Calculated properties

When the zirconium tin sulfide ZrSnS3 (Pnma, #62) (no spin) is calculated with r²SCAN+rVV10, the volume is 25.2 Å³/atom. In experiments on ZrSnS3 (Pnma), the volume is 23.63 Å³/atom (295 K, diffraction).